Computed values

formula; symmetry; system; functional; remark; result; experiment
W₅MoNi₂; P-4m2; -; revTPSS; doubtful: it includes the strain energy of another functional's geometry; E_f 0.14 eV per atom; -
BaPd₂InGe(100) surface; P4/nmm; 4.5 Å film; r2SCAN+D3(BJ)-ATM; -; density of states N(E) averaged over approximately E_F ± 0.2 eV 0.424 states/eV per atom; -
MgHf₄TiNi₆; Imm2; -; MACE-MPA-0 (machine-learned potential); -; K_0 122 GPa; -
CuSnSb₂; I-42d; -; r2SCAN+SOC; -; E_f 0.06 eV per atom; -
YInSe₃; R3m; -; rev-vdW-DF2; -; calculated lowest direct band-gap energy E_dir 0.613 eV; -
CdHg₅S₂Se₄; P1; -; GGA-PBEsol; -; cell volume per atom 27.7 Å3/atom; -
BeCd₂O₃(110) surface; Cmc2₁; 10.0 Å film; HSE12; -; conduction band minimum below the vacuum level 4.22 eV; -
Zr₄N₅(001) surface; C2/m; 6.8 Å film; HSE; doubtful: it includes the strain energy of another functional's geometry; E_surf 1.35 J/m^2; -
Sr₅Si₄; -; (010) slab, about 7 Å thick, with Ba for the outermost Sr; HSE; doubtful: this k-mesh is coarse for a metal; WF 2.90 eV; -
MgPt₇Ge₂Bi₂; Fmmm; point defect Ga_Ge, 1 in 4; HSE; -; density of states N(E) averaged over approximately E_F ± 0.4 eV 0.417 states/eV per atom; -
NaLaSe₂(11-20) surface; R-3m; 13.0 Å film; GGA-PBEsol; -; E_surf 0.72 J/m^2; -
PtPd₂Ag₃; P-3m1; point defect Cu_Pd (next to 6 Ag and 6 Pd), 8.33% Cu; r2SCAN+SOC; doubtful; density of states N(E) averaged over approximately E_F ± 0.4 eV 0.585 states/eV per atom; -
rock-salt SrS; Fm-3m; neutral H interstitial, 32-atom cell; GW (G0W0 from r2SCAN); doubtful; calculated largest spacing between adjacent energy levels near the Fermi level 1.923 eV; undoped SrS (Fm-3m): band gap 4.1 eV
antifluorite rubidium oxide(110) surface; Fm-3m; 14.2 Å film; TM; -; conduction band minimum below the vacuum level 1.41 eV; -
ZrTi2NbN4; P4mm; Hf substituting for Ti (site 1 of 2), 1 in 8; HSE; -; density of states N(E) averaged over approximately E_F ± 0.4 eV 0.338 states/eV per atom; -
LaNiO₃; Imma; point defect Mg_Ni, 1 in 8; PBEsol+DMFT; -; "maximum PM-phase persistent d-shell moment 1.532 μ_B; max. d-shell μ_inst 1.706 μ_B"; -